crystal	space group	system	method	remark	result	measured
ordered In₀.₅Al₀.₅N	R3̄m	-	DFT (PBEsol)	without LO-TO splitting	highest phonon wavenumber at q = 0 (without LO–TO splitting) 607 cm⁻¹	-
ZrSiC₂	P3m1	25% unlike-species pairs, P3m1 ordering	PET-OMat-S+D3(BJ) (machine-learned potential)	-	energy relative to the ordered P63mc structure -93.73 meV per atom	-
LaOI	P4/nmm	-	MACE-MPA-0+D3(BJ) (machine-learned potential)	-	atomic volume 25.3 A^3/atom	volume 26.12 Å³/atom (diffraction)
Cu₂GaBSi₂	P6̄m2	-	DFT (LDA)	-	theoretical E_g 0.00 eV	-
Mn₂SiMoO₇	Cm	-	DFT (PBEsol)	-	heat of formation -2.03 eV per atom	-
Sc2Ru3Ni3C2	P-4m2	-1% biaxial strain in the (001) plane	MACE-MPA-0 (machine-learned potential)	-	atomic volume 12.5 A^3/atom	-
MnRhNiSi	F4̄3m	-	DFT (r2SCAN)	-	net magnetization 1.21 Bohr magnetons per atom	-
Ba₂CaIrO₆	Fm3̄m	-	SevenNet-0 (machine-learned potential)	-	heat of formation -2.16 eV per atom	-
h-BN	-	ε_[112̄0] = +2.4%, uniaxial	DFT (LDA)	-	theoretical smallest direct gap 3.341 eV	BN (hexagonal (h-BN), P63/mmc): smallest direct gap 6.4 eV (film, 300 K, photocurrent spectroscopy)
TaSi5C3Ge3	Cm	-	GFN1-xTB (tight binding)	-	atomic volume 15.9 A^3/atom	-
KLaZr₂O₆	P4/mmm	-	DFT (PBE)	doubtful	hole eff. mass (directional harmonic avg.) 1.658 m₀	-
ordered Sn₀.₅Ge₀.₅	R3̄m	-	DFT (r2SCAN)	-	electronic density of states at the Fermi level N(E_F) 0.121 states/eV per atom	-
Au₂S₃	Fdd2	-	HSE06@PBE	doubtful: the step to a band edge, which was taken from another method's bands, may not hold here	theoretical E_g 0.85 eV	-
β-pyrochlore CsOs₂O₆	-	biaxially strained by +3% in the (001) plane	DFT (PBE)	-	N(E) within ~0.4 eV of E_F 0.657 states/eV per atom; elastic strain energy 20.32 meV per atom; mean biaxial stress (tension positive) 6.915 GPa	-
ordered Sc₀.₈In₀.₂N	I4/m	-	PET-OMat-S+D3(BJ) (machine-learned potential)	-	heat of formation -1.66 eV per atom	-
PdF₂	P4₂/mnm	fixed CoF₂ cell	DFT (PBE)	-	N(E) within ~0.2 eV of E_F 0.666 states/eV per atom	-